Computed values

At the DFT (PBE) level, Hf4TiCN4 [R3m] (-1.5% biaxial strain in the (0001) plane) shows a density of states N(E) averaged over approximately E_F ± 0.2 eV of 0.298 states/eV per atom.

According to AM05, Ba2RuTaO6 [P4/mmm] has a density of states N(E) averaged over approximately E_F ± 0.2 eV of 0.327 states/eV per atom, a spin polarization near E_F of -21.04 % and a largest local magnetic moment (spin contribution) of 0.676 μ_B.

At the PBE+U level, LiCoF4 [P21/c] shows a largest local magnetic moment (spin contribution) of 3.240 μ_B. Experimentally, LiCoF4 (P21/c) has an ordered moment of 3.62 μB (for Co, at 2 K, by neutron diffraction, on a powder).

According to DFT (PBEsol), L10 titanium monoaluminide has a bulk modulus B_0 of 121 GPa. Measurements on TiAl (γ, P4/mmm) find a bulk modulus of 111 GPa.

At the DFT (PBE) level, BiSbO₂Te₂ [Cmmm] (external pressure of 4.5 GPa) shows a longest O bond length in the first coordination shell of 2.269 Å and a ΔV/V_0 of -6.003 %.

At the DFT (PBEsol) level, Co6TiSiGe5 [P6mm] (+0.75% uniaxial strain along [0001]) shows a density of states N(E) averaged over approximately E_F ± 0.4 eV of 0.764 states/eV per atom, a spin polarization near E_F of -0.70 %, a largest local magnetic moment (spin contribution) of 0.211 μ_B, an E_strained − E_unstrained of 0.725 meV atom⁻¹ and a stress along the uniaxial loading direction (positive for tension) of 2.694 GPa.

At the DFT (PBE) level, YAlO3 [Imma] (-2% biaxial strain in the (001) plane) shows a hole effective mass (harmonic mean over directions) of 0.960 m0.

At the DFT (PBE) level, Mn₃Co₂Ni [P4/mmm] ((001) in-plane biaxial strain of +1.6%, no out-of-plane cell relaxation) shows a magnetization M of 2.2 Bohr magnetons per atom.

According to GFN1-xTB (tight binding), R8 germanium has an atomic volume of 22 A^3/atom. Measurements on Ge (Fd-3m) find a volume of 22.63 Å³/atom (diffraction).

At the DFT (PBE) level, NdY2O4Cl [P4/mmm] shows an atomic volume of 18 A^3/atom.

At the DFT (PBE) level, YSc2InN4 [I-4m2] shows a unit-cell parameter a of 4.679 Å, a c lattice constant of 9.338 Å, a volumetric mass density of 5.681 g/cm3, a ⟨d_NN⟩ of 2.264 Å, a shortest bond length from Y to its first coordination sphere of 2.342 Å and a longest Y bond length in the first coordination shell of 2.415 Å.

At the CHGNet 0.3.0 (machine-learned potential) level, Ca2AuAs [Fm-3m] (+3% biaxial strain in the (110) plane, other dimensions held) shows a lowest ω_opt(Γ) (< 0 if imaginary) of -28.07 cm^-1.

According to DFT (PBE), wurtzite InP [P63mc] has a computed minimum vertical band gap of 0.502 eV. As measured, InP (P63mc) has a band gap of 1.42 eV (nanostructure, 300 K, photoluminescence).

According to PW91, MnCoPd3Ni3 [P-4m2] (+3% biaxial strain in the (100) plane) has a magnetization M of 1.1 Bohr magnetons per atom.

According to DFT (PBEsol), BiFeO₃ (bismuth iron oxide) [R3c] (without spin polarization) has a unit-cell parameter a of 5.403 Å, a c lattice constant of 12.83 Å, a volumetric mass density of 9.606 g/cm3 and a ⟨d_NN⟩ of 2.003 Å. As measured, BiFeO3 (R3c) has a density of 8.4 g/cm³. As measured, BiFeO3 (R3c) has a = 5.58, c = 13.857 Å (powder X-ray diffraction).

According to HSEsol, α-alane (aluminum trihydride) has a computed bandgap of 3.1 eV. In the lab, it shows an optical gap of 3.72 eV (powder, UV-vis diffuse reflectance absorption edge).

According to DFT (PBE), ordered Hf₀.₅Ti₀.₅Si₂ [P2/c] has a formation enthalpy of -0.5 eV per atom.

At the DFT (r2SCAN) level, KBiVO₄ [R-3] shows a magnetization M of 0.0 Bohr magnetons per atom.

At the DFT (PBEsol) level, Zn₃As₂ (trizinc diarsenide) [Pn-3m] shows a density of states N(E) averaged over approximately E_F ± 0.2 eV of 0.189 states/eV per atom.

According to PET-OMat-S (machine-learned potential), ordered InSe₀.₅S₀.₅ [Cm] (Cm ordered phase, 39% dissimilar pairs) (remark: doubtful: it includes the strain energy of another functional's geometry) has a formation enthalpy of -0.5 eV per atom.

According to DFT (PBE), wurtzite indium mononitride [P6₃mc] (-1% (10-10) biaxial strain) has a lowest ω_opt(Γ) (< 0 if imaginary) of 82.94 cm^-1.

At the DFT (PBEsol) level, a sheet of ordered In₀.₅Ga₀.₅S₀.₂₅Se₀.₇₅ (in-plane ε_xx = ε_yy = -0.75%) shows an E_strained − E_unstrained of 1.025 meV atom⁻¹ and an average in-plane stress (tensile positive) of -0.621 N/m.

At the rigid-ion Morse (force field) level, Mg3ZnO4 [R-3m] shows an atomic volume of 9 A^3/atom.

According to DFT (PBE), Ti₂NbN₃ [P-3m1] has a unit-cell parameter a of 3.035 Å, a c lattice constant of 7.522 Å, a volumetric mass density of 6.385 g/cm3, a ⟨d_NN⟩ of 2.137 Å, a shortest bond length from N to its first coordination sphere of 2.119 Å and a longest N bond length in the first coordination shell of 2.207 Å.